Computed values

## PbSn₂SSeTe (space group I4mm)
MACE-MPA-0 (machine-learned potential) results
V/N: 30 Å3/atom

## HfTi₂CN₂ (space group I4/mmm)
PET-OMAD-S (machine-learned potential) results
V/N: 10 Å3/atom

## In₂AlSe₂S₂ (space group C2/m)
mBEEF results
V/N: 22 Å3/atom

## In₂O₂ClBr (space group Pmm2)
DFT-LDA results
V/N: 19 Å3/atom

## Al₄Rh₂Ru₄NbTi (space group C2/m)
HISS results
V/N: 14 Å3/atom

## K3NaAg2Te3 (space group Amm2)
SevenNet-l3i5 (machine-learned potential) results
V/N: 31 Å3/atom

## CuCoW₂ (space group Pmm2)
r2SCAN+rVV10 results
V/N: 13 Å3/atom

## Y2TaNbSe8 (space group C2)
HSE results
V/N: 25 Å3/atom

## PdCu3 (space group P63/mmc)
r²SCAN results
V/N: 12 Å3/atom
measured: PdCu3 (P4/mmm): volume 12.50 Å³/atom (diffraction)

## BaAs₂ (space group C2/c)
HSE results
V/N: 29 Å3/atom
measured: BaAs2 (Pc): volume 28.99 Å³/atom (diffraction)

## La3ZnIn2 (space group P4/mmm)
r2SCAN+D3(BJ)+SOC results
V/N: 29 Å3/atom

## Si3Ge5 (space group R3m)
PET-MAD-S 1.6 (machine-learned potential) results
V/N: 22 Å3/atom